When IrPt in R3̄m, rhombohedral is calculated with revTPSS, the E_form is 0.1 eV/atom.
We ran PBE+U on Na2FeInF7 in Imma and found that its E_form is -2.9 eV/atom.
We ran PBE on TiCoNiAl in P4mm, tetragonal and found that its E_form is -0.5 eV/atom.
When W₃Mo₄ in R3m, rhombohedral is calculated with PET-OMAD-S (machine-learned potential), the E_form is 0.0 eV/atom.
We ran PBEsol on Sn₂C₃Si₃ in Cm, monoclinic and found that its E_form is 0.5 eV/atom.
When Hf₂CN in Imma, orthorhombic is calculated with PET-OMat-S (machine-learned potential), the E_form is -1.5 eV/atom.
When PtCu₄Al₅ in C2/m, monoclinic is calculated with LDA (remark: doubtful: it includes the strain energy of another functional's geometry), the E_form is -0.4 eV/atom.
We ran PBE on PtAgCuTa in Pmmm and found that its E_form is 0.0 eV/atom.
When Mn₉Ag₂CuO₁₆ in C222, orthorhombic is calculated with PBE+U, the E_form is -1.7 eV/atom.
We ran PET-MAD-S 1.6 (machine-learned potential) on TiSnS₂Se₂ in Pm, monoclinic (remark: doubtful: it includes the strain energy of another functional's geometry) and found that its E_form is -0.9 eV/atom.
When α-Na₂MgPb is calculated with PW91 (remark: doubtful: it includes the strain energy of another functional's geometry), the E_form is -0.2 eV/atom.
When HfZrW₂N₄O₄ in Cm, monoclinic is calculated with PBE, the E_form is -1.8 eV/atom.
When B2 RuGa in Pm-3m is calculated with LDA (remark: doubtful: it includes the strain energy of another functional's geometry), the E_form is -0.3 eV/atom. When RuGa (Pm-3m) is measured, the formation enthalpy is -70.8 kJ/mol (powder, high-temperature direct synthesis calorimetry).
We ran PET-OMat-S (machine-learned potential) on Cu₂Al₃ in R3̄m, rhombohedral and found that its E_form is -0.1 eV/atom.
When CaSb₂ (calcium diantimonide) in P2₁/m, monoclinic is calculated with PBE+D3 (remark: doubtful: it includes the strain energy of another functional's geometry), the E_form is -0.7 eV/atom.
When NbSiC2 in P3m1 is calculated with r2SCAN, the E_form is -0.1 eV/atom.
When BaAgFeAs₂ in F222, orthorhombic is calculated with PET-OMat-S (machine-learned potential), the E_form is -0.4 eV/atom.
We ran LDA on CePdSn in F4̄3m, cubic and found that its E_form is -0.8 eV/atom.
We ran PBE+D3(BJ) on MgCdZn2O4 in P1 (remark: doubtful: it includes the strain energy of another functional's geometry) and found that its E_form is -1.6 eV/atom.
We ran PBE on CaZnSn₂ in P4/mmm, tetragonal and found that its E_form is -0.3 eV/atom.
We ran LDA on AlB3N4 in Pmm2 (remark: doubtful: it includes the strain energy of another functional's geometry) and found that its E_form is -1.3 eV/atom.
We ran PET-MAD-S 1.6 (machine-learned potential) on Tl₂Na₂PBr in P4mm, tetragonal and found that its E_form is -0.6 eV/atom.
We ran PBE+U on Na₂Mn₃BiO₈ in R3̄m, rhombohedral and found that its E_form is -1.8 eV/atom.
We ran r2SCAN on BiVO₃ in R3m, rhombohedral (remark: doubtful: it includes the strain energy of another functional's geometry) and found that its E_form is -1.9 eV/atom.